Co6LiP4 in No. 187, -3% (11-20) biaxial strain | PET-OMAD-S (machine-learned potential) | volume per atom: 10.4 Å³/atom
Zn2SSe in P3m1, +0.8% biaxial strain in the (0001) plane | r2SCAN | volume per atom: 21.4 Å³/atom
NiAgCu2 in I-4m2, +2.4% uniaxial strain along [110] | PET-MAD-S 1.6 (machine-learned potential) | volume per atom: 12.8 Å³/atom
AlTl3 in No. 187, external pressure of 2 GPa | PW91 | volume per atom: 26.7 Å³/atom
B2 AlCo in Pm-3m | PBE | volume per atom: 11.7 Å³/atom
LiNaS2 in No. 156 | SevenNet-0+D3(BJ) (machine-learned potential) | volume per atom: 18.0 Å³/atom
Ru4SnSi3 in R3 | rSCAN | volume per atom: 14.2 Å³/atom
C2N3Nb4V in No. 8, -2% (001) biaxial strain | PET-OMat-S (machine-learned potential) | volume per atom: 10.6 Å³/atom
InTe in No. 160 | LDA | volume per atom: 33.6 Å³/atom [measured: InTe (Fm-3m): volume = 29.22 Å³/atom (diffraction)]
HfSe4V in No. 7 | PBEsol | volume per atom: 21.1 Å³/atom
KCoZn3F9 in Cc | PBE+U | volume per atom: 18.1 Å³/atom
Ge2HfO8Zr in No. 82, +1% uniaxial deformation along [110] | PBE | volume per atom: 10.7 Å³/atom
hcp Co | PBE | volume per atom: 10.8 Å³/atom [measured: volume = 11.08 Å³/atom (diffraction)]
H2Na5P6Sb5 in No. 8 | PET-OMat-S (machine-learned potential) | volume per atom: 23.7 Å³/atom
Na2CdPb in F-43m | PBE+SOC | volume per atom: 26.6 Å³/atom [measured: volume = 25.22 Å³/atom (diffraction)]
O3Sc2 in No. 167 | PBE | volume per atom: 11.9 Å³/atom [measured: O3Sc2 (Ia-3): volume = 11.96 Å³/atom (diffraction)]
S2Se2TeZn5 in No. 119, +1% uniaxial deformation along [001] | PET-MAD-S 1.6 (machine-learned potential) | volume per atom: 22.6 Å³/atom
Fe3Ni2 in No. 12, -2.25% uniaxial deformation along [001] | PBE | volume per atom: 11.3 Å³/atom
PtS2 in P-3m1 | optB88-vdW | volume per atom: 18.8 Å³/atom [measured: volume = 18.26 Å³/atom (diffraction)]
CdMnSeTe in Cm, +0.75% uniaxial strain along [100] | SevenNet-l3i5 (machine-learned potential) | volume per atom: 30.8 Å³/atom
CdMg2S3SeZn in No. 8, -1.2% (001) biaxial strain | r2SCAN | volume per atom: 23.1 Å³/atom
Cu2S3Sn in No. 9 | PET-OMAD-S (machine-learned potential) | volume per atom: 19.5 Å³/atom [measured: volume = 20.11 Å³/atom (diffraction)]
tetra-auricupride (AuCu) | PET-OMat-S (machine-learned potential) | volume per atom: 14.9 Å³/atom [measured: volume = 14.39 Å³/atom (diffraction)]
GeHf3O8 in No. 115 | PBE | volume per atom: 11.1 Å³/atom